- Na12Au2CuAgO8 (space group Amm2), -1% biaxial strain in the (001) plane: PBE+D3(BJ) calculated direct gap Eg,dir 1.486 eV
- trigonal KZnLaH₆ (potassium zinc lanthanum hydride) (space group P3m1), +3% shear strain between [0001] and [1-100]: GGA-PBEsol calculated direct gap Eg,dir 1.475 eV
- rhombohedral ordered AlP₀.₅As₀.₅ (space group R3m), -1.5% uniaxial strain along [0001]: GGA-PBE calculated direct gap Eg,dir 2.069 eV
- Hf3GeO8 (space group R-3): mBJ calculated direct gap Eg,dir 5.648 eV
- trigonal WSSe (space group P3̄m1), +2% uniaxial strain along [11-20]: PBE+D3(BJ) calculated direct gap Eg,dir 1.617 eV [experiment: WSSe (alloy, P63/mmc): optical gap 1.77 eV (1 layer, micro-photoluminescence peak)]
- rhombohedral Zr₃Ge₃N₈ (space group R3), -1% biaxial strain in the (0001) plane: r2SCAN meta-GGA calculated direct gap Eg,dir 2.778 eV
- tetragonal ordered ZnS₀.₅Se₀.₅ (space group P4̄m2), +3% biaxial strain in the (001) plane, other dimensions held: LAK calculated direct gap Eg,dir 2.191 eV
- trigonal La₃YO₆ (lanthanum yttrium oxide) (space group P3m1): PBE0 calculated direct gap Eg,dir 6.233 eV